Simulation summary

Calculations on protactinium dicarbide (001) [I4/mmm, #139] (slab thickness = 9.1 Å) with r2SCAN+SOC yield a density of states within about 0.2 eV of the Fermi level of 0.744 states/eV per atom.
With MACE-MPA-0 (machine-learned potential), we obtain for marcasite-type iron diselenide (100) (slab thickness = 9.4 Å) a surface energy of 1.16 J/m².
Calculations on hafnium silicate (110) [F-43m, #216] (slab thickness = 8.8 Å) with HSE06 yield a theoretical band gap of 1.78 eV. Experiment gives bulk HfSiO4 (amorphous) a band gap of 6.0 eV.
Calculations on SnGe [Fmmm] with LDA yield a formation energy of 0.09 eV per atom.
Calculations on a neutral Ge vacancy (site 1 of 3) in Si4Ge3Sn [Pm] (under +0.75% of biaxial strain in the (100) plane (on the ordered crystal's own axes), 32-atom cell) with PBE yield a net spin moment of the cell of 0.004 μB and a largest spin moment on one atom of 0.001 μB.
With r2SCAN, we obtain for magnesium germanium nitride (11-20) [R3m, #160] (slab thickness = 8.0 Å) a surface energy of 1.34 J/m².
Calculations on a neutral indium vacancy ($\mathrm{V_{In}}$) in Ga$_5$In$_2$P$_7$ [Imm2, #44] (28-atom simulation cell) with r2SCAN yield a mean outward shift of the defect site's first shell of neighbours of -0.207 Å and a largest shift of a host atom of 0.301 Å.
With PBEsol, we obtain for FeCrNb$_2$ (110) [P4/mmm, #123] (slab thickness = 4.3 Å) a mean distance to the nearest neighbour of 2.436 Å, a distance between the film's outermost nuclei of 2.231 Å and a shortest distance between two atoms of 2.421 Å.
With r2SCAN, we obtain for ordered HgSe$_{0.5}$Te$_{0.5}$ (11-20) [P3m1, #156] (slab thickness = 9.1 Å) (remark: doubtful: it includes the strain energy of another functional's geometry) a surface energy of 0.10 J/m².
Calculations on the (001) surface of Pt [Fm-3m] (6.0 Å film) with PBE+rVV10L yield a density of states within about 0.2 eV of the Fermi level of 1.907 states/eV per atom.
Calculations on Ga$_3$AsN$_2$ [Cmc2$_1$, #36] with LDA (remark: doubtful: it includes the strain energy of another functional's geometry) yield an energy of mixing from GaN and GaAs in the P63mc structure of 163.7 meV/atom.
With BLYP, we obtain for germanium (110) (H-passivated thin film, t = 12.1 Å) an ionization energy of 4.16 eV.
With PBE, we obtain for strontium nitride fluoride [R-3m, #166] a volume of 19.3 Å³ per atom.
With revPBE+D3(BJ), we obtain for a cadmium substitutional on gallium ($\mathrm{Cd_{Ga}}$) in α-gallium oxide (25% Cd substitution) a net spin moment of the cell of 1 μB and a largest spin moment on one atom of 0.176 μB.
With PBE, we obtain for ordered Sb$_2$Se$_{0.5}$Te$_{2.5}$ [P1, #1] a theoretical widest gap near the Fermi level of 0.273 eV and a theoretical gap between filled and empty levels of 0.273 eV.
With MS2, we obtain for SnZnLi$_2$O$_4$ [C2/m, #12] a theoretical widest gap near the Fermi level of 2.358 eV and a theoretical gap between filled and empty levels of 2.358 eV.
Calculations on ordered Cd$_{0.4}$Hg$_{0.2}$Zn$_{0.4}$Se$_{0.8}$S$_{0.2}$ [Cm, #8] with Stillinger-Weber (force field) yield a volume of 25.1 Å³ per atom.
With PBEsol, we obtain for a gallium substitutional on silicon ($\mathrm{Ga_{Si}}$) (site 1 of 4) in Si$_6$C$_5$Ge [Pmm2, #25] (site fraction 1/24) a density of states within about 0.4 eV of the Fermi level of 0.063 states/eV per atom.
Calculations on Sn substituting for In (next to 1 As and 3 P) in In2Ga4P5As [P1] (1 in 4) with PBEsol yield a lattice constant a of 4.016 Å, a lattice constant b of 6.510 Å, a lattice constant c of 10.45 Å, a mean distance from the doped site to its 4 nearest neighbours of 2.539 Å and a change in volume per atom of 0.753 %.
Calculations on Ni$_2$PtFe (110) [Imma, #74] (slab thickness = 8.5 Å) with PBEsol yield a theoretical band gap of 0.00 eV.
Calculations on an aluminum substitutional on silicon ($\mathrm{Al_{Si}}$) in 3C-silicon carbide [F-43m, #216] (site fraction 1/27) with PBEsol (remark: doubtful) yield a net spin moment of the cell of 0.002 μB and a largest spin moment on one atom of 0.000 μB.
With HSEsol, we obtain for a vanadium substitutional on tin (site 1 of 2) in ordered Mg$_{0.5}$Cd$_{0.5}$SnO$_3$ [R3, #146] (site fraction 1/8) (remark: doubtful) a theoretical widest gap near the Fermi level of 2.389 eV.
Calculations on yttrium orthoaluminate [R-3, #148] with PBEsol yield a formation energy of -3.30 eV per atom. Measurements on YAlO3 (perovskite, Pnma) find a formation enthalpy of -1813.4 kJ/mol (298 K).
Calculations on ordered CdS$_{0.5}$Se$_{0.5}$ (11-20) [P3m1, #156] (slab thickness = 6.3 Å) with PET-MAD-S 1.6 (machine-learned potential) yield a surface energy of 0.39 J/m².
Calculations on lithium (001) [Fm-3m, #225] (slab thickness = 15.1 Å) with revPBE yield a work function of 3.07 eV. Experiment gives Li (Im-3m) a work function of 2.9 eV.
With PBE, we obtain for a sheet of WS2 an ionization energy of 5.72 eV.
Calculations on the (110) surface of zinc-blende CdTe [F-43m] (11.7 Å film) with LAK (remark: doubtful: it includes the strain energy of another functional's geometry) yield a surface energy of 0.30 J/m².
Calculations on a neutral tellurium-on-selenium antisite defect ($\mathrm{Te_{Se}}$) (6-fold site) in a sheet of ordered Sc$_2$Se$_{1.5}$Te$_{1.5}$ (20-atom simulation cell) with PBE yield a height between the outermost atoms of 7.064 Å, a mean outward shift of the defect site's first shell of neighbours of 0.094 Å and a largest shift of a host atom of 0.135 Å.
Calculations on a bismuth substitutional on tellurium ($\mathrm{Bi_{Te}}$) (site 1 of 3) in Sn$_4$Ge$_2$Se$_3$Te$_3$ [Pm, #6] (site fraction 1/6) with PBE yield a theoretical gap between filled and empty levels of 0.000 eV.
Calculations on a two-dimensional (2D) nanosheet of Sc$_2$Ge$_2$Se$_5$ [P-3m1, #164] (number of layers: 2) with LDA yield an electron affinity of 5.24 eV.
With PBEsol, we obtain for the (110) surface of Fe3MnPtNi [P4mm] (5.4 Å film) a mean distance to the nearest neighbour of 2.476 Å, a distance between the film's outermost nuclei of 3.928 Å and a shortest distance between two atoms of 2.375 Å.
With revTPSS, we obtain for a neutral hafnium vacancy ($\mathrm{V_{Hf}}$) in magnesium hafnate [R3c, #161] (40-atom simulation cell) (remark: doubtful: the moment doesn't fit the electron count, so bands are partly filled on this k-mesh) a net spin moment of the cell of 2.913 μB and a largest spin moment on one atom of 0.582 μB.